SiC (Imm2); r2SCAN; volume 11 Å³/atom; vs experiment: SiC (R3m): volume = 10.33 Å³/atom (diffraction)
Au2MgSi2Sr (P-3m1); SevenNet-0 (machine-learned potential); shear modulus (Hill average) 16.73 GPa; Young's modulus (Hill average) 46.61 GPa; elastic constant C11 118.4 GPa; elastic constant C12 84.01 GPa; elastic constant C13 57.36 GPa; elastic constant C33 69.70 GPa
D0a NbNi3, +1% axial strain in the [010] direction; r2SCAN; volume 12 Å³/atom; vs experiment: unstrained NbNi3 (Pmmn): volume = 12.44 Å³/atom (diffraction)
Cd2La2NSb2 (I4/mmm), with the lattice vectors of Mg2La2Sb2N; r2SCAN; density of states within about 0.2 eV of the Fermi level 0.367 states/eV per atom